Calculated properties

compound, symmetry, case, method, remark, result, observed
CaAl₃Ge, P1, "neutral v(Al) center (site 1 of 3), 25 atoms per supercell, pure elements as reference", DFT-PBEsol, -, formation enthalpy 0.08 eV, -
BaCaZn₂Ga₂, P-3m1, "Al(Ga) center, on 1 of 8 sublattice sites", DFT-r2SCAN, -, mean density of states in a window of roughly ±0.4 eV centred on EF 0.451 states/eV per atom, -
Cd4ZnS3Se2, Cm, "(010) surface, 4.1 Å film", DFT-HSE06, -, surface energy per unit area 0.28 J m-2, -
Ca₂AlSi, Amm2, "(010) surface, 6.6 Å thick layer", DFT-HSE06, -, mean density of states in a window of roughly ±0.2 eV centred on EF 0.428 states/eV per atom, -
NiCuTe, -, "(001) film, about 12 Å thick (on the ordered crystal's own axes), with Mn for the outermost Cu", DFT (LDA), -, mean density of states in a window of roughly ±0.2 eV centred on EF 0.492 states/eV per atom; spin polarization near EF 5.42 %; largest on-site spin moment 3.746 Bohr magnetons, -
Fe₂Zn₂OTe₃, P222₁, "neutral v(O) center, calculated in a cell of 32 atoms", PBEsol+DMFT, -, largest lasting magnetic moment of any d shell in the paramagnetic regime 2.364 Bohr magnetons; largest instantaneous d-shell moment m_inst 2.628 Bohr magnetons, -
YAgAl₄Ge₂, R-3m, -, DFT-HSE06, doubtful: it includes the strain energy of another functional's geometry, E_form -0.31 eV per atom, -
Y₆C₂N, C2/m, "(010) surface, 3.5 Å thick layer", BEEF-vdW, -, theoretical energy band gap 0.00 eV, -
Nb3Au2, I4/mmm, -, DFT-r2SCAN, -, a-axis length 3.402 Å; c-axis lattice parameter 15.29 Å, "a = 3.38, c = 15.18 Å (diffraction)"
Pt₂NiCu₃, I4₁/amd, -, EAM (force field), -, arithmetic mean of the Voigt and Reuss shear moduli 53.43 GPa; Young's modulus E in the Hill approximation 145.7 GPa; elastic modulus C11 211.1 GPa; elastic modulus C12 153.7 GPa; elastic modulus C13 161.2 GPa; elastic modulus C33 224.1 GPa, -
Sc4Ag2ZnGa, R-3m, "Ta substituting for Sc (next to 4 Ag, 3 Ga and 1 Zn), 1 in 16", DFT-PBEsol, -, mean density of states in a window of roughly ±0.4 eV centred on EF 0.917 states/eV per atom, -
InGa₆AlP₈, P1, "neutral v(P) center (site 6 of 8), 32 atoms per supercell, pure elements as reference", r2SCAN+D3(BJ)-ATM, -, formation enthalpy 2.27 eV, -
CaCuBi, P6₃mc, "(10-10) surface, 8.0 Å thick layer", DFT-HSE06, doubtful, theoretical energy band gap 0.41 eV, -
YCuO₃, Pnma, -, DFT-r2SCAN, -, a-axis length 6.219 Å; b 6.959 Å; c-axis lattice parameter 5.199 Å, -
MgCd₂O₃, Cmc2₁, "(100) surface, 15.8 Å thick layer", DFT-HSE06, -, conduction band minimum below the vacuum level 4.17 eV, -
Bi₂Se₂Te, C2/m, -, PBEsol0, -, theoretical energy band gap 1.98 eV, "Bi2Se2Te (alloy, R-3m): band gap 0.25 eV (ARPES at 10-80 K)"